Calculated properties

DFT-r2SCAN predicts that Ir2Ga [P4/mmm, tetragonal] has a volume of 14 Å³/atom.

DFT-r2SCAN predicts that Y4Ag3F18 [I-43m] has a volume of 12 Å³/atom.

DFT-r2SCAN gives Sr3SnNb8O24 [P-1, triclinic] a volume of 13 Å³/atom.

DFT-HSE06 gives BeGeN2 [Pna21] a volume of 9 Å³/atom.

DFT-r2SCAN predicts that HoMo15C8 [P1] has a volume of 13 Å³/atom.

DFT-r2SCAN predicts that D023 MnPd3 has a volume of 15 Å³/atom. Measurements on it find a volume of 14.83 Å³/atom (diffraction).

HSEsol predicts that stannic oxide (SnO2) [Pbca, orthorhombic] has a volume of 12 Å³/atom. Experiment gives SnO2 (P42/mnm) a volume of 11.92 Å³/atom (diffraction).

r²SCAN+rVV10 predicts that Ti2WO7 [P21/m, monoclinic] has a volume of 12 Å³/atom.

DFT-r2SCAN predicts that Hf23In12 [P-62m, hexagonal] (treated as non-magnetic) has a volume of 22 Å³/atom.

optB86b-vdW gives Li6CaTe4 [P42/nmc, tetragonal] a volume of 27 Å³/atom.

r²SCAN+rVV10 predicts that tantalum carbosulfide (Ta2CS2) [P63mc, hexagonal] has a volume of 16 Å³/atom.

DFT-r2SCAN gives In8Ga6AlMoF32 [P2/m] a volume of 16 Å³/atom.